First-principles data

When RbInTe2 (I4/mcm) is calculated with GGA-PBE, the V/N is 38.6 Å3/atom. When NiAs-type TiTe is calculated with r2SCAN meta-GGA, the V/N is 21.4 Å3/atom. Experiment gives it a volume of 20.34 Å³/atom (diffraction). We ran r²SCAN+U on orthorhombic TbCrO3 and found that its V/N is 11.0 Å3/atom. When Rb2PdCl5 (I4/mmm) is calculated with HSEsol, the V/N is 29.7 Å3/atom. When tetragonal LaFeAsO is calculated with r2SCAN meta-GGA, the V/N is 18.3 Å3/atom. Measurements on LaFeAsO (P4/nmm) find a volume of 17.79 Å³/atom (diffraction). When MnTaN2 (R-3m) is calculated with r2SCAN meta-GGA, the V/N is 10.7 Å3/atom. We ran r2SCAN meta-GGA on CuMgMn3O8 (C2/m) and found that its V/N is 10.7 Å3/atom. We ran r2SCAN meta-GGA on Sc3Cu2Hg4 (P-6) and found that its V/N is 19.0 Å3/atom.